Computed values

When a vanadium substitutional on Nb (next to 13 Nb and 1 Pd) in Nb2Pd in P4/nmm (1 in every 16 substituted) is calculated with r²SCAN, the cell parameter a is 3.290 Å, the unit-cell parameter c is 9.323 Å, the average bond length at the dopant site (14 nearest neighbors) is 2.997 Å and the volume change per atom is -1.075 %.

When Hg2SnSiP4 in I-4 is calculated with r²SCAN, the cell parameter a is 5.786 Å and the unit-cell parameter c is 11.11 Å.

We ran PBEsol on Ga substituting for In in Np2Ni2In in P4/mbm (1 in 6) (remark: not the ground state) and found that its cell parameter a is 6.915 Å, its unit-cell parameter c is 3.788 Å, its average bond length at the dopant site (4 nearest neighbors) is 2.681 Å and its volume change per atom is -1.456 %.

When a S substitutional on O in La3BiO in R-3m (1 in every 9 substituted) is calculated with r²SCAN, the cell parameter a is 7.227 Å, the unit-cell parameter c is 8.869 Å, the average bond length at the dopant site (6 nearest neighbors) is 2.728 Å and the volume change per atom is 2.503 %.

When Y8Si3PTe4 in R-3m is calculated with PBEsol, the cell parameter a is 8.291 Å and the unit-cell parameter c is 20.92 Å.

When S substituting for Br (5-fold site) in Rb2HfClBr5 in I4mm (1 in 20) is calculated with HSE06, the cell parameter a is 7.792 Å, the unit-cell parameter c is 10.60 Å, the average distance from the impurity site to its closest neighbour is 2.447 Å and the volume change per atom is 1.375 %.

When SrMgPt2Si2 in P-3m1 is calculated with r²SCAN, the cell parameter a is 4.236 Å and the unit-cell parameter c is 7.421 Å.

We ran HSE06 on Cd7S5Se2 in I-4m2 and found that its cell parameter a is 4.214 Å and its unit-cell parameter c is 41.70 Å.

We ran r²SCAN on a Ga substitutional on Si in CaAlSi in I41md (1 in every 10 substituted) and found that its cell parameter a is 4.252 Å, its unit-cell parameter c is 14.70 Å, its average bond length at the dopant site (3 nearest neighbors) is 2.467 Å and its volume change per atom is 0.664 %.

When Ge substituting for In in Hf4ZnInC2 in P-6m2 (1 in 4) is calculated with r²SCAN, the cell parameter a is 3.284 Å, the unit-cell parameter c is 14.33 Å, the average bond length at the dopant site (12 nearest neighbors) is 3.167 Å and the volume change per atom is -1.272 %.

We ran r²SCAN on an As substitutional on Te (next to 1 In and 2 Sb) in a sheet of BiInSb2Te6 (1 in every 12 substituted) and found that its cell parameter a is 4.250 Å, its b lattice parameter is 7.459 Å, its z_max − z_min of the atomic positions is 7.440 Å, its average bond length at the dopant site (3 nearest neighbors) is 2.721 Å and its relative variation of the area per atom is -1.467 %.

We ran r2SCAN+D3(BJ) on TiSn3S4Se4 in Pm and found that its cell parameter a is 6.413 Å, its b lattice parameter is 3.677 Å and its unit-cell parameter c is 12.09 Å.

When Rb2CuVS4 in Fddd is calculated with HSE06, the cell parameter a is 5.461 Å, the b lattice parameter is 13.57 Å, the unit-cell parameter c is 23.79 Å, the density is 3.115 g/cm^3, the average distance from each atom to its closest neighbor is 2.483 Å and the min. internuclear distance is 2.149 Å. When it is measured, a = 5.448, b = 13.31, c = 23.431 Å (293 K, diffraction, on the paper's own axes).

When PNF2 in Cmc21 is calculated with r2SCAN+D3(BJ), the cell parameter a is 8.424 Å, the b lattice parameter is 5.180 Å and the unit-cell parameter c is 4.919 Å. Measurements on it find a = 8.69, b = 5.38, c = 4.86 Å (diffraction, on the paper's own axes).

We ran r²SCAN on Ga substituting for Sn (next to 3 Si and 1 Sn) in Sn3GeSi12 in Cm (1 in 9) and found that its cell parameter a is 13.26 Å, its b lattice parameter is 3.936 Å, its unit-cell parameter c is 13.94 Å, its average bond length at the dopant site (4 nearest neighbors) is 2.411 Å and its volume change per atom is -1.093 %.

We ran r²SCAN on an Al substitutional on Ga in MgGa2SnAs4 in I-42m (1 in every 8 substituted) and found that its cell parameter a is 5.849 Å, its unit-cell parameter c is 11.74 Å, its average bond length at the dopant site (4 nearest neighbors) is 2.476 Å and its volume change per atom is -0.034 %.